(1 0 1) tetragonal CuO surface in P4_2/mmc, #131, 5.0 Å thick film; PBEsol; density of electronic states g(E) within roughly 0.2 eV on either side of the Fermi level 0.653 states/eV per atom
(1 1 0) chalcopyrite AgGaTe2 surface, 4.4 Å thick film; SevenNet-l3i5 (machine-learned potential); surface energy 0.21 J/m²
(0 0 1) monoclinic PdNi2 surface in C2/c, #15, 8.4 Å thick film; PBEsol; magnetization M 0.59 μ_B/atom
In3GaTe2Se2 in P3m1, Pb substituting for In (next to 1 In and 3 Se), 1 in 12; PBE+D3(BJ) (remark: doubtful: the moment doesn't fit the electron count, so bands are partly filled on this k-mesh); total spin moment m_s of the cell 0.555 μB; largest local magnetic moment (spin contribution) 0.049 μB
(11-20) wurtzite SnC surface, film thickness: 3.5 Å, termination: H; LDA; ionization potential 5.63 eV
(0 1 0) orthorhombic HfSiO4 surface in Cmmm, #65, 13.1 Å thick film; PBEsol; E_vac − E_CBM 5.70 eV
(1 1 0) alpha-CuInSe2 surface, 8.2 Å thick film; PBE; ionization potential 5.01 eV; vs lab value: CuInSe2 (I-42d): ionisation energy 5.65 eV (single crystal, (011) face, photoelectron spectroscopy)
Pb3GeSn2 in Imm2, (010) surface, 13.9 Å film; PBEsol+D3(BJ); work function Φ 4.15 eV
cubic Ti4Pt4Sn3Pb in P-43m, #215; r²SCANh; theoretical bandgap energy 1.46 eV
orthorhombic NaHg in Cmcm, #63; PBE; unit-cell parameter a 7.264 angstrom; lattice parameter b 10.92 angstrom; cell length c 5.354 angstrom; mass density 6.995 g/cm³; average nearest-neighbour interatomic distance 3.173 angstrom; shortest interatomic distance 3.146 angstrom; vs lab value: a = 7.19, b = 10.79, c = 5.21 Å (diffraction, on the paper's own axes)
trigonal WNbS3Te in P3m1, #156, neutral W vacancy defect (v(W)), calculated in a cell of 24 atoms; LDA (remark: doubtful); density of electronic states g(E) within roughly 0.4 eV on either side of the Fermi level 0.822 states/eV per atom
monoclinic Cd3HgMgSe5 in Cm, #8; r2SCAN; ΔE_f -0.80 eV per atom
(0 0 1) orthorhombic CsSrBr3 surface in Pnma, #62, 12.1 Å thick film; WC; theoretical bandgap energy 4.28 eV
cubic TiNbCo4 in F-43m, #216, Sn replacing Nb (Sn(Nb)), on 1 of 4 sublattice sites; PBEsol; substitution energy 0.27 eV
(11-20) L11 PtCu surface in R-3m, #166, 8.2 Å thick film; MEAM (force field); surface energy 1.96 J/m²
(1 1 1) L12-ordered Fe3Pt surface, 8.6 Å thick film; PBE; average nearest-neighbour interatomic distance 2.620 angstrom; slab thickness d between the centres of the outermost atoms 6.487 angstrom; shortest interatomic distance 2.598 angstrom
(1 0 0) anti-Ruddlesden–Popper Ca4Bi2O surface, 9.4 Å thick film; r2SCAN; ionization potential 3.09 eV
rhombohedral MgCd2Zn3O6 in R3, #146; HSE06 (remark: doubtful: it includes the strain energy of another functional's geometry); energy of mixing ΔE_mix (reference states: MgZnO2 and CdZnO2, both in space group P3m1) -5.489 meV per atom
(0 0 1) monoclinic BiS2 surface in C2/m, #12, 22.0 Å thick film; PBE; E_vac − E_CBM 3.87 eV
monoclinic Sn2GeSiO8 in P2/m, #10; PBEsol; unit-cell parameter a 4.543 angstrom; lattice parameter b 3.005 angstrom; cell length c 9.100 angstrom
Co2Ag in I4/mmm; PBEsol; lowest zone-center optical phonon frequency (negative if imaginary) 124.7 cm^-1
Y2ScInN4 in I-4m2; PBE; V/N 13.6 Å^3/atom
(10-10) trigonal MgCd2O3 surface in P-3m1, #164, 8.4 Å thick film; PBEsol; theoretical bandgap energy 0.00 eV
TaNbC2 in P-6m2, (11-20) surface, 4.7 Å film; PW91; density of electronic states g(E) within roughly 0.2 eV on either side of the Fermi level 0.809 states/eV per atom
SnSe, sheet; LDA; theoretical bandgap energy 0.69 eV
cubic Fe3Ni in Fm-3m, #225, Ag replacing Ni (Ag(Ni)), on 1 of 8 sublattice sites; PBEsol; density of electronic states g(E) within roughly 0.4 eV on either side of the Fermi level 1.015 states/eV per atom; spin polarization around the Fermi energy -52.55 %; total spin moment m_s of the cell 68.07 μB; largest local magnetic moment (spin contribution) 2.708 μB
Pd2GeSi in Pmn21; MACE-MPA-0 (machine-learned potential); Hill-averaged shear modulus G_H 48.90 GPa; polycrystalline Young's modulus (Hill) 129.7 GPa; ν_VRH 0.326; speed of sound (longitudinal, polycrystalline) 4.755 km/s; aggregate shear-wave velocity V_S 2.415 km/s; Debye temperature (elastic) 323.0 K
cubic TiTaRe2 in Fm-3m, #225, neutral Ti antisite on the Ta site (Ti(Ta)), 32-atom supercell, referenced to the pure elements; rVV10 (remark: doubtful: it includes the strain energy of another functional's geometry); E_f -0.01 eV
monoclinic Sb4S3Se3 in P2/m, #10; PBE+D3(BJ); average spacing between neighboring layers 9.562 angstrom
(1 1 0) tetragonal Mn2ZnAl surface in P4/mmm, #123, 3.8 Å thick film; PBEsol; density of electronic states g(E) within roughly 0.2 eV on either side of the Fermi level 1.071 states/eV per atom; spin polarization around the Fermi energy -50.96 %; largest local magnetic moment (spin contribution) 3.147 μB
monoclinic Ga3AlP3Sb in Cm, #8; B3LYP; theoretical bandgap energy 0.86 eV
(1 1 0) orthorhombic PtSn4 surface in Ccce, #68, 8.4 Å thick film; r2SCAN; average nearest-neighbour interatomic distance 2.700 angstrom; slab thickness d between the centres of the outermost atoms 7.378 angstrom; shortest interatomic distance 2.670 angstrom